Calculated properties

- Ag$_{3}$InGa$_{2}$Se$_{6}$ [C2/m, monoclinic], +1.5% uniaxial strain along [100]: r2SCAN cell volume per atom 21.3 Å³ per atom
- NiPt$_{2}$Cu$_{4}$ [R3m, rhombohedral]: EAM (force field) cell volume per atom 12.7 Å³ per atom
- C$_{4}$H$_{7}$I$_{2}$NTe$_{2}$ [Cc, monoclinic], +2.4% uniaxial strain along [001]: SevenNet-l3i5 (machine-learned potential) cell volume per atom 20.0 Å³ per atom
- Mn$_{2}$Fe$_{3}$Co$_{2}$Pt [C2/m, monoclinic]: PBEsol cell volume per atom 12.0 Å³ per atom
- Pb4SSe3 [Cmmm]: HSE06 cell volume per atom 28.6 Å³ per atom
- CrAl [I41/amd]: r2SCAN (remark: doubtful) cell volume per atom 16.4 Å³ per atom
- beta-AgGaO$_{2}$, -0.5% biaxial strain in the (100) plane: PBEsol cell volume per atom 13.4 Å³ per atom [experiment: unstrained AgGaO2 (Pna21): volume = 13.59 Å³/atom (293 K, diffraction)]
- ordered Si$_{0.5}$Ge$_{0.5}$O$_{2}$ [Cmmm, orthorhombic]: SevenNet-0+D3(BJ) (machine-learned potential) cell volume per atom 8.7 Å³ per atom
- Ca3OTe2 [P-3m1]: r2SCAN cell volume per atom 25.3 Å³ per atom
- As$_{2}$Se$_{3}$ [C2/m, monoclinic], +2% uniaxial strain along [010]: HSE06+D3 cell volume per atom 24.2 Å³ per atom [experiment: unstrained As2Se3 (C2/m): volume = 23.13 Å³/atom (diffraction)]
- CeN [Fm-3m], -0.5% biaxial strain in the (111) plane: r2SCAN cell volume per atom 15.9 Å³ per atom [experiment: unstrained CeN (Fm-3m): volume = 15.73 Å³/atom (diffraction)]
- Cu$_{2}$AlInO$_{4}$ [R$\bar{3}$m, rhombohedral]: PBEsol cell volume per atom 11.7 Å³ per atom
- Rb$_{2}$NaP [P6$_{3}$/mmc, hexagonal]: B1WC cell volume per atom 32.9 Å³ per atom
- Ti$_{3}$FeRh$_{2}$ [P4/mmm, tetragonal]: PBEsol cell volume per atom 13.7 Å³ per atom
- SrCuSF [P4/nmm, tetragonal], -2.4% uniaxial strain along [001]: PET-MAD-S 1.6 (machine-learned potential) cell volume per atom 16.6 Å³ per atom [experiment: unstrained SrCuSF (P4/nmm): volume = 16.94 Å³/atom (diffraction)]
- Ag$_{9}$Cu [P4/m, tetragonal], +1.5% biaxial strain in the (100) plane: PET-OMAD-S (machine-learned potential) cell volume per atom 16.3 Å³ per atom